Calculated properties

orthorhombic intermetallic Mn$_{4}$PdNi [Amm2, No. 38]; MACE-MPA-0 (machine-learned potential); energy of formation: 0.02 eV/atom
fergusonite GdNbO$_{4}$; DFT (r2SCAN); computed band gap: 4.07 eV; vs experiment: band gap 4.93 eV (monoclinic fergusonite, powder, UV-vis diffuse reflectance)
orthorhombic BaCaMg$_{4}$As$_{4}$ (barium calcium magnesium arsenide) [Cmmm, No. 65]; DFT (PBEsol) (remark: doubtful: the gap is so narrow that the bands may be inverted); hole mass (harmonic mean over directions): 0.396 m_e
InBi [P4/nmm], -1.2% biaxial strain in the (100) plane; r2SCAN+D3(BJ) (remark: doubtful); density of states within about 0.2 eV of the Fermi level: 0.237 states/eV per atom; mean Fermi velocity: 6.184 10⁵ m/s
rhombohedral Y$_{5}$O (yttrium oxide) [R$\bar{3}$m, No. 166]; DFT (PBEsol); lowest optical phonon at the zone centre (negative if imaginary): 35.75 cm⁻¹
orthorhombic AuTaS$_{3}$ (gold tantalum sulfide) [Cmcm, No. 63]; DFT (r2SCAN); longest distance from S to its first shell of neighbours: 2.705 Å
InSnBi [I4mm]; PET-OMat-S (machine-learned potential) (remark: without LO-TO splitting); top optical phonon: 101 cm-1
tetragonal Ba$_{4}$Ge$_{3}$O$_{10}$ [I4/mmm, No. 139]; rigid-ion Morse (force field) (remark: without LO-TO splitting); top optical phonon: 718 cm-1
Ca3Mg2Cu2As4 [P-3m1]; DFT (r2SCAN); mean electron mass: 0.43 m_e
monoclinic intermetallic HfNb$_{4}$ [C2/m, No. 12], at the lattice parameters of TiNb$_{4}$; DFT (r2SCAN); mean distance to the nearest neighbour: 2.800 Å; mean distance from the Hf site to its 14 nearest neighbours: 3.042 Å
hexagonal intermetallic Nb$_{5}$Ta [P$\bar{6}$2m, No. 189]; PET-OMAD-S (machine-learned potential); lowest optical phonon at the zone centre (negative if imaginary): -54.51 cm⁻¹
monoclinic C$_{6}$H$_{6}$Se$_{4}$ [P2$_{1}$, No. 4], 2 GPa; HSE06+D3; longest distance from H to its first shell of neighbours: 1.097 Å; change in volume: -14.61 %
MnNi6Ga [P4/mmm]; rMS-RPBEl; net moment: 0.76 μB/atom
trigonal intermetallic AgLi$_{2}$LaBi$_{2}$ [P$\bar{3}$m1, No. 164], at the lattice parameters of NaLi$_{2}$LaBi$_{2}$; hybrid DFT (HSE06); computed smallest direct gap: 0.886 eV
orthorhombic SrRuSe$_{3}$ (strontium ruthenium selenide) [Pnma, No. 62]; DFT (PBEsol); volume: 21.4 Å³/atom
triclinic C$_{7}$H$_{8}$O$_{2}$Se [P$\bar{1}$, No. 2]; DD-r2SCANH+SOC; computed band gap: 4.98 eV